At the HSE level, NbGe$_{2}$ (niobium digermanide) [I4/mmm] shows a θ$_{D}$^el of 499.2 K.
According to PET-MAD-S 1.6 (machine-learned potential), TiVWSi6 [Fmm2] has a G$_{VRH}$ of 135.0 GPa, a modulus of elasticity (Hill average) of 319.6 GPa, a Poisson's ratio (Voigt–Reuss–Hill average) of 0.183, a polycrystalline longitudinal elastic wave velocity v$_{l}$ of 7.425 km s⁻¹, a transverse elastic wave velocity in the polycrystal of 4.623 km s⁻¹ and a θ$_{D}$^el of 642.2 K.
At the HSE level, MgGdPtGe$_{2}$ [I$\bar{4}$m2] shows a ΔE$_{f}$ of -0.85 eV per atom.
At the GGA-PBEsol level, tetragonal lanthanum dicarbide shows a N(E) within ~0.2 eV of E$_{F}$ of 0.330 states/eV per atom and a Fermi velocity averaged over the Fermi surface of 7.379 10⁵ m/s.
According to PET-OMat-S (machine-learned potential), Zr2PdAl3 [R-3m] has a C44 of 73.01 GPa, a Poisson's ratio (Voigt–Reuss–Hill average) of 0.243, a polycrystalline longitudinal elastic wave velocity v$_{l}$ of 6.120 km s⁻¹, a transverse elastic wave velocity in the polycrystal of 3.565 km s⁻¹ and a θ$_{D}$^el of 453.4 K.
At the TASK level, wurtzite AlSb [P63mc] (-1.5% biaxial strain in the (0001) plane) shows a calculated VBM–CBM gap of 2.05 eV. Measurements on unstrained AlSb (zincblende, F-43m) find a band gap of 1.6 eV (0 K).
According to HSE, Ta2Nb3W [Cmmm] has a ΔE$_{f}$ of -0.01 eV per atom.
According to HSE, BaNb$_{2}$O$_{6}$ (barium metaniobate) [C2/m] (uniaxial ε_[001] = -2.4%, ε$_{⊥}$ = 0) has a lowest Γ-point phonon frequency excluding acoustic modes (imaginary reported as negative) of 82.94 cm^-1.
At the r²SCAN+D3(BJ) level, TaZr$_{2}$S$_{6}$ [P$\bar{3}$m1] (in the TaZr$_{2}$Se$_{6}$ lattice) shows a N(E) within ~0.2 eV of E$_{F}$ of 0.327 states/eV per atom.
According to GGA-PBEsol, Mo$_{2}$Si$_{3}$C$_{5}$ [R3m] (uniaxially strained by -1.5% along [0001]) has an average volume per atom of 11.1 Å³/atom.
At the PET-OMat-S (machine-learned potential) level, TaNiSb [P63/mmc] (remark: without LO-TO splitting) shows a highest optical phonon frequency at Γ of 201 cm^-1.
According to LDA, Ca2MoO5 [C2] (at 6 GPa) has an average volume per atom of 13.3 Å³/atom.
At the PET-MAD-S 1.6 (machine-learned potential) level, Ba$_{2}$CaSb$_{2}$ [P$\bar{3}$m1] shows an average volume per atom of 41.2 Å³/atom.
According to GGA-PBEsol, V$_{3}$Mo$_{3}$Au$_{2}$ [R32] has a C33 of 308.8 GPa, a C44 of 113.9 GPa, a highest spin moment of any atom of 0.366 Bohr magnetons, a Poisson's ratio (Voigt–Reuss–Hill average) of 0.346, a polycrystalline longitudinal elastic wave velocity v$_{l}$ of 5.396 km s⁻¹ and a transverse elastic wave velocity in the polycrystal of 2.619 km s⁻¹.
At the GGA-PBEsol level, SrAl$_{2}$S$_{4}$ (strontium thioaluminate) [I422] (remark: doubtful) shows a hole effective mass m$_{h}$* harmonically averaged over directions of 1.335 m0.
According to rMGGAC, BaTl$_{2}$S$_{2}$Se$_{2}$ [Cccm] has a hole effective mass m$_{h}$* harmonically averaged over directions of 0.797 m0.
According to CAM-B3LYP, Sr$_{3}$Ag$_{2}$Mg$_{2}$P$_{4}$ [P$\bar{3}$m1] (-1% (10$\bar{1}$0) biaxial strain) has a calculated VBM–CBM gap of 3.32 eV.
At the TM level, CaMgAl [P$\bar{6}$2m] (remark: doubtful) shows a N(E) within ~0.2 eV of E$_{F}$ of 0.539 states/eV per atom.
At the GGA-PBEsol level, NbMoSi$_{4}$ [P4/mmm] shows an ab-plane ρ × λ of 17.03 10⁻¹⁶ Ω m², a ρ$_{0λ}$ along c of 51.64 10⁻¹⁶ Ω m², a Poisson's ratio (Voigt–Reuss–Hill average) of 0.184, a polycrystalline longitudinal elastic wave velocity v$_{l}$ of 8.295 km s⁻¹, a transverse elastic wave velocity in the polycrystal of 5.161 km s⁻¹ and a θ$_{D}$^el of 705.3 K.
According to AM05, AlB$_{6}$N$_{4}$P$_{3}$ [R3m] has a N(E) within ~0.4 eV of E$_{F}$ of 0.038 states/eV per atom.
At the HSE06+D3(BJ) level, YLu$_{2}$F$_{3}$Br$_{6}$ [C2/m] shows a ΔE$_{f}$ of -2.94 eV per atom.
At the r²SCAN level, ilmenite-type SnTiO3 [R-3] shows a volumetric mass density of 4.478 g cm⁻³, a cell length a of 5.084 Å, a lattice parameter c of 21.33 Å and a ⟨d⟩ from the Sn site to its 6 NNs of 2.801 Å. When it is measured, a = 5.075 Å (powder X-ray diffraction).
At the HLE17 level, ordered Ti$_{2}$Ga$_{0.5}$In$_{0.5}$ [P$\bar{6}$m2] shows a N(E) within ~0.2 eV of E$_{F}$ of 1.242 states/eV per atom.
At the TASK level, NaRhS$_{2}$ [P$\bar{3}$m1] shows a hole effective mass m$_{h}$* harmonically averaged over directions of 1.264 m0.